DFT results

Crystal & Space group & Case & Method & Remark & Result & measured \\
\hline
rhombohedral RhCo$_{3}$Pt & R3m & ε$_{biax}$ = +1.6% in the (0001) plane & GGA-PBEsol & - & magnetic moment 1.20 μB per atom & - \\
orthorhombic CuTlF$_{4}$ & Cmmm & under an applied pressure of 1 GPa & GGA-PBEsol & - & V/N 14.1 Å³/atom & - \\
Ga4AsSb3 & R3m & - & GGA-PBEsol & - & crystal density 5.509 g/cm³; average nearest-neighbor distance 2.571 Å; lattice parameter a 4.249 Å; c 41.60 Å; ⟨d$_{NN}$⟩ (Ga site, 4-fold coordination) 2.602 Å & - \\
Mg3Sb2P4 & P-43m & - & r²SCAN & - & V/N 25.5 Å³/atom & - \\
cubic Cs$_{2}$AgBiBr$_{6}$ & - & ε$_{biax}$ = -1.6% in the (001) plane & HSE & - & theoretical E$_{gap}$ 1.92 eV & unstrained Cs2AgBiBr6 (cubic double perovskite (elpasolite), Fm-3m): band gap 2.1 eV (powder, diffuse reflectance UV-vis) \\
monoclinic H$_{4}$CuO$_{2}$Cl$_{2}$ & C2/m & - & GGA-PBE & not the ground state & theoretical E$_{gap}$ 0.25 eV & - \\
orthorhombic NiAuSn$_{8}$ & C222 & uniaxial [001] strain of +4.5% & PET-OMAD-S (machine-learned potential) & - & E$_{strained}$ − E$_{unstrained}$ 10.57 meV atom⁻¹; uniaxial stress σ (positive in tension) 3.144 GPa & - \\
tetragonal AuBi & P4/mmm & - & GGA-PBEsol & - & crystal density 14.70 g/cm³; average nearest-neighbor distance 3.100 Å; lattice parameter a 3.599 Å; c 3.541 Å; ⟨d$_{NN}$⟩ (Au site, 12-fold coordination) 3.257 Å & - \\